orthorhombic NbP$_2$V (space group Imm2) by GGA-PBEsol -> ΔH$_f$ -0.98 eV per atom
rutile F$_2$Ni (space group P4$_2$/mnm) by r²SCAN -> ρ 4.853 g/cc, mean nearest-neighbor separation 1.991 angstrom, lattice parameter a 4.649 angstrom, c-axis length 3.061 angstrom, average nearest-neighbor distance at the 6-coordinate Ni site 2.001 angstrom [measured: density = 4.7 g/cm³ (tetragonal), a = 4.65, c = 3.083 Å (rutile)]
cubic Ba$_2$HfO$_6$Zr (space group Fm$\bar{3}$m) by LAK -> calculated E$_{gap}$ 4.09 eV
Sc2GaAlN4 (space group Cm) by GGA-PBE -> hole eff. mass (directional harmonic avg.) 0.424 m0
orthorhombic Hf$_3$MoN$_4$ (space group Cmmm) by GGA-PBEsol -> DOS near E$_F$ (about ±0.2 eV) 0.278 states/eV per atom, Voigt–Reuss–Hill shear modulus 172.9 GPa, isotropic Young's modulus in the Voigt–Reuss–Hill (VRH) scheme 434.0 GPa, isotropic Poisson ratio (VRH) 0.255, longitudinal wave speed c$_L$ in a polycrystal 6.377 km/s, transverse acoustic velocity v$_T$ in polycrystalline form 3.658 km/s
monoclinic O$_4$SiTi (space group P2), +3% equibiaxial strain in (100) by MACE-MPA-0 (machine-learned potential) -> E$_{strain}$ 4.284 meV/atom, ⟨σ$_∥$⟩ (tension positive) 1.363 GPa
tetragonal Cl$_6$Cs$_2$PbSn (space group P4/mmm) by HSE06@PBE (remark: doubtful: differences from other cells or methods may come from unequal k-meshes, smearings or other settings) -> calculated E$_g$^dir 1.996 eV
GaAl2P3 (space group Imm2) by GGA-PBEsol -> calculated E$_g$^dir 1.779 eV
monoclinic IrMn$_3$Mo$_3$Pt (space group Pm) by GGA-PBE -> DOS near E$_F$ (about ±0.2 eV) 1.170 states/eV per atom
rhombohedral O$_8$SiSn$_3$ (space group R$\bar{3}$) by GW (G0W0@PBE) -> calculated E$_{gap}$ 2.60 eV
WMoN2 (space group Imm2) by PET-OMat-S (machine-learned potential) -> cell volume per atom 10.3 A^3/atom
tetragonal GaHfO$_6$Ta (space group P4$_2$nm), pressure: 7.5 GPa by HSE06@PBE -> calculated E$_{gap}$ 4.39 eV
trigonal Se (space group P3221), -0.5% biaxial strain in the (0001) plane by PBE+D3(BJ) -> calculated E$_g$^dir 0.460 eV [measured: unstrained Se (P3221): smallest direct gap = 1.95 eV (at an unstated temperature)]
Li2AuGe (space group F-43m), +0.8% uniaxial strain along [001] by PET-OMAD-S (machine-learned potential) -> E$_{strain}$ 0.083 meV/atom, uniaxial stress σ (positive in tension) 0.214 GPa
PtS$_4$Zr, isolated sheet by GGA-PBE -> electron affinity (EA) 5.27 eV
tetragonal FeMnNb$_2$ (space group P4/mmm) by GGA-PBEsol -> total magnetic moment per atom 0.18 μ_B/atom